Zn4B6O13 in I-43m | HSE | volume per atom 9 Å^3/atom; vs expt.: volume 9.07 Å³/atom (140 K, diffraction)
tetragonal CdAt<sub>2</sub> in P4<sub>2</sub>/nmc | r²SCAN+rVV10 | volume per atom 44 Å^3/atom